NbHf₃O₈ in P-4m2, no. 115, (001) biaxial strain, ε = -1% by PET-OMat-S (machine-learned potential) → average volume per atom 11.0 Å^3/atom
In4As3P in P-43m by GFN1-xTB (tight binding) → average volume per atom 27.7 Å^3/atom
GaB₅N₃P₃ in Amm2, no. 38, pressure: 1 GPa by GFN1-xTB (tight binding) → average volume per atom 13.3 Å^3/atom
Ti3NbO8 in P2/m by DFT-PBE → average volume per atom 11.0 Å^3/atom
NdFeO3 in Pm-3m, at 10 GPa by PET-OMat-S (machine-learned potential) (remark: not the ground state) → average volume per atom 10.8 Å^3/atom; vs observed: NdFeO3 (Pnma) at ambient pressure: volume = 11.82 Å³/atom (293 K, diffraction)
NiCu₃ in Pm-3m, no. 221 by DFT-PBE → average volume per atom 11.6 Å^3/atom
Al₂GaN₃ in C222, no. 21 by PET-OMat-S (machine-learned potential) → average volume per atom 11.0 Å^3/atom
NbZrN₂ in P-6m2, no. 187, (0001) biaxial strain, ε = -3% by DFT (LDA) → average volume per atom 10.4 Å^3/atom
Li₃CsS₂ in P-3m1, no. 164, (0001) biaxial strain, ε = +1% by PET-OMAD-S (machine-learned potential) → average volume per atom 31.3 Å^3/atom
Fe₅Si₃ in P6₃/mcm, no. 193, (0001) biaxial strain, ε = +1% by DFT-PBE → average volume per atom 11.6 Å^3/atom; vs observed: unstrained Fe5Si3 (P63/mcm): volume = 11.58 Å³/atom (diffraction)
ZnGaAlO₄ in R3m, no. 160 by DFT-PBEsol → average volume per atom 10.3 Å^3/atom
ZrGeO₄ in P-4m2, no. 115 by DFT (LDA) → average volume per atom 10.2 Å^3/atom; vs observed: ZrGeO4 (I41/a): volume = 10.41 Å³/atom (diffraction)
hcp Re in P6₃/mmc, no. 194, pressure: 2.5 GPa by DFT (LDA) → average volume per atom 14.3 Å^3/atom; vs observed: Re (P63/mmc) at ambient pressure: volume = 14.71 Å³/atom (diffraction)
Ge3N4 in P31c, -2% biaxial strain in the (10-10) plane by DFT-PBEsol → average volume per atom 12.2 Å^3/atom
Hf₂PbSiO₈ in Imm2, no. 44 by PET-OMat-S (machine-learned potential) → average volume per atom 11.9 Å^3/atom
Cd₂MgSeTe₂ in Cm, no. 8 by RPBE → average volume per atom 34.4 Å^3/atom
SnCdO₃ in Cm, no. 8, (100) biaxial strain, ε = +2% by DFT-PBE → average volume per atom 13.6 Å^3/atom
ZrGeSi₂O₈ in Pm, no. 6 by PET-OMAD-S (machine-learned potential) → average volume per atom 9.4 Å^3/atom
Pb₃SiGe₄ in P-43m, no. 215 by DFT (LDA) → average volume per atom 28.4 Å^3/atom
NbTa₅Sb₂ in P-4m2, no. 115, (001) biaxial strain, ε = -1% by PET-OMAD-S (machine-learned potential) → average volume per atom 17.7 Å^3/atom
MoBr₃ in P6₃/mcm, no. 193, (10-10) biaxial strain, ε = +0.8% by PBE+D3(BJ) → average volume per atom 28.3 Å^3/atom; vs observed: unstrained MoBr3 (Pmmn): volume = 28.53 Å³/atom (diffraction)
Pt₃ZrSi₃Ge in Pm, no. 6, (001) biaxial strain, ε = -2% by DFT-PBEsol → average volume per atom 15.6 Å^3/atom
Ge2HfTiO6 in I4mm, at 6 GPa by DFT-PBEsol → average volume per atom 12.1 Å^3/atom
InSc₃N₄ in Cmmm, no. 65 by PET-OMat-S (machine-learned potential) → average volume per atom 11.9 Å^3/atom
Al2AsSb in P-4m2, -2% biaxial strain in the (001) plane by DFT-PBE → average volume per atom 26.2 Å^3/atom
MoNb₃N₄ in Pmm2, no. 25, +3% axial strain in the [010] direction by DFT-PBEsol → average volume per atom 10.6 Å^3/atom
hexagonal WO3 in P6/mmm, -0.5% uniaxial strain along [11-20] by DFT-PBE → average volume per atom 15.3 Å^3/atom; vs observed: unstrained WO3 (P6/mmm): volume = 14.99 Å³/atom (diffraction)
antifluorite Mg₂C by DFT-r2SCAN → average volume per atom 13.2 Å^3/atom
ZnCaPI in R3m, no. 160 by AM05 → average volume per atom 27.7 Å^3/atom
SrAl2ZrO6 in P4/mmm, at 2 GPa by DFT-r2SCAN → average volume per atom 9.9 Å^3/atom
ZnCdMgTe₃ in P3m1, no. 156 by MACE-MPA-0 (machine-learned potential) → average volume per atom 26.6 Å^3/atom
Janus SnSSe in P3m1 by MACE-MPA-0+D3(BJ) (machine-learned potential) → average volume per atom 24.0 Å^3/atom